| compound | symmetry | case | theory | remark | result | observed |
|---|---|---|---|---|---|---|
| NpSi3 | P4/mmm | +1.6% biaxial strain in the (001) plane | PBEsol | - | calculated band gap 0.00 eV | - |
| As3 B2 Ga1 | P6₃mc | - | PBEsol | - | density of states within about 0.4 eV of the Fermi energy 0.109 states/eV per atom | - |
| BaMgCu | P4/nmm | +2% biaxial strain in the (001) plane | PBEsol | - | volume per atom 28.2 A^3/atom | - |
| Hg1 Li2 Se3 Si1 Te1 | P1 | P1-type order, 50% pairs of dissimilar atoms | r2SCANh | - | calculated band gap 1.75 eV | - |
| N-Nb₂O₅ | C2/m | - | HISS | - | conduction-band effective mass 0.67 m₀ | Nb2O5 (α): electron mass = 4 m_e (oxygen-deficient, n-type, Seebeck effect) |
| Fe2 Ga1 La1 | P6₃/mmc | - | PBEsol | without LO-TO splitting | highest optical phonon frequency at Γ 302 cm⁻¹ | - |
| Al3 Mn1 | P4₂/mnm | - | PBEsol | - | net magnetization 0.25 μ_B/atom | - |
| Ba2 Nb1 O6 Tl1 | R3̄ | uniaxial [0001] strain of -0.8% | r2SCAN | - | E_strained − E_unstrained 0.503 meV atom⁻¹; stress along the uniaxial loading direction (positive for tension) -1.340 GPa | - |
| Cu2 Ni2 Zn1 | R3̄m | - | optB88-vdW | doubtful: it includes the strain energy of another functional's geometry | E_form 0.01 eV per atom | - |
| A15 Mo₃Si | - | under uniaxial strain of -4.5% in the [001] direction, other dimensions fixed | r2SCAN | doubtful | density of states within about 0.2 eV of the Fermi energy 0.455 states/eV per atom | - |
| Hg1 Pb1 Te2 | P4/mmm | - | LDA | doubtful: it includes the strain energy of another functional's geometry | E_form 0.03 eV per atom | - |
| C₂₀H₁₃Br₂Sb | P1̄ | - | HSE06+D3 | - | calculated band gap 3.84 eV | - |
| Al1 Ce1 Ni1 | P6̄2m | in the CeNiCd lattice | AM05 | doubtful: the average over energy may be far from the value at the Fermi level itself, and can even change the other way | density of states within about 0.2 eV of the Fermi energy 2.605 states/eV per atom | - |
| Mo2 S6 W1 | - | free-standing 2D crystal, biaxial in-plane strain ε = +4.5% | rev-vdW-DF2 | - | IP 5.75 eV | - |
| Ir3 Nb2 Ru3 | P3̄m1 | - | PBEsol | - | bulk modulus K 318 GPa | - |
| Ta2W3Mo2 | R-3m | - | PBEsol | - | E_form -0.13 eV per atom | - |
| Al4 S2 Si1 Sn1 | I4̄ | - | DD-r2SCANH | - | calculated E_g^dir 1.917 eV | - |
| Hg1 Pt2 Sn4 | R3̄m | - | HSE06 | doubtful: it includes the strain energy of another functional's geometry | E_form -0.43 eV per atom | - |
| O6 Pb2 Ti1 Zr1 | P4mm | - | PBEsol | - | lowest q = 0 optical phonon frequency ν_opt (minus sign if imaginary) -33.00 cm⁻¹; orientationally averaged electronic relative permittivity ε_r,∞ 6.737; direction-averaged n(0) 2.596; birefringence n_∥ − n_⊥ relative to the optic axis -0.081 | PbZr0.5Ti0.5O3 (alloy, P4mm): refractive index = 2.54 (film, ellipsometry at 633 nm); PbZr0.5Ti0.5O3 (perovskite, P4mm): electronic permittivity = 5.64 (film, spectroscopic ellipsometry) |
| C₁₆H₄Cl₄N₄ | P1̄ | P = 0.5 GPa | HSE06+D3 | - | volume per atom 12.6 A^3/atom | C16H4Cl4N4 (P-1) at ambient pressure: volume = 12.89 Å³/atom (296 K, diffraction) |
| Li1 Na2 P1 Se4 | I4̄ | - | r2SCAN | - | E_form -0.91 eV per atom | - |
| Al3 In4 Sb7 | R3m | (0001) biaxial strain, ε = +3% | HSE06 | - | calculated E_g^dir 0.555 eV; E_strained − E_unstrained 18.46 meV atom⁻¹; mean in-plane normal stress in the tension-positive convention 2.897 GPa | - |
| Mn1 Pt3 | P6₃/mmc | in the MnFe₃ lattice | PBEsol | - | Voigt–Reuss–Hill shear modulus 299.9 GPa; isotropic Young's modulus in the Voigt–Reuss–Hill (VRH) scheme 830.6 GPa; stiffness matrix element C11 1610 GPa; stiffness matrix element C12 959.6 GPa; stiffness matrix element C13 974.6 GPa; stiffness matrix element C33 1798 GPa | - |
| S1 Se3 Ti4 | C2 | - | PET-OMat-S (machine-learned potential) | - | Voigt–Reuss–Hill shear modulus 76.40 GPa; isotropic Young's modulus in the Voigt–Reuss–Hill (VRH) scheme 186.5 GPa; ν_VRH 0.220; longitudinal acoustic velocity (polycrystalline average) 6.099 km s⁻¹; polycrystalline transverse sound velocity 3.653 km s⁻¹; Debye temperature from elastic constants 470.8 K | - |